Calculations on neutral Ta_Zr in Ta2ZrC3 [C2/c] (36-atom supercell) with HISS+SOC yield a D(E) averaged from about 0.4 eV below to about 0.4 eV above E_F of 0.228 states/eV per atom.
With HSE06, we obtain for the (010) surface of PdAu6In2 [C2/m] (8.2 Å film) a vacuum work function of 4.7 eV.
Calculations on neutral v_O (1-fold site) in VCdO3 [Pnma] (40-atom supercell) with r2SCAN yield a total spin moment m_s of the cell of 8 μ_B and a highest spin moment of any atom of 0.820 μ_B.
Experiment gives Sb2Se2Te (R3m) a = 4.112, c = 29.495 Å (diffraction). With r²SCAN+D3(BJ), we obtain for Sb2Se2Te [R3m] a lattice parameter a of 4.112 Å and a lattice constant c of 29.57 Å.
Calculations on Sc4CSe2S [I-4m2] with PBEsol yield a D(E) averaged from about 0.4 eV below to about 0.4 eV above E_F of 0.372 states/eV per atom and a max. Γ phonon freq. (computed cell) of 533.2 cm^-1.
Calculations on ZrZnAgCuSe4 [C2] with HSE06 yield a calculated E_gap of 1.8 eV.
Calculations on a (11-20)-oriented surface of Ga2Mo3VC2 [P3m1] (6.0-Å-thick slab) with PBEsol yield a vacuum work function of 4.0 eV.
Calculations on neutral S_Ag in AgLaSrS2Te [Cmcm] (36-atom supercell) with HSE06 (remark: doubtful) yield a total spin moment m_s of the cell of 0.000 μ_B and a highest spin moment of any atom of 0.000 μ_B.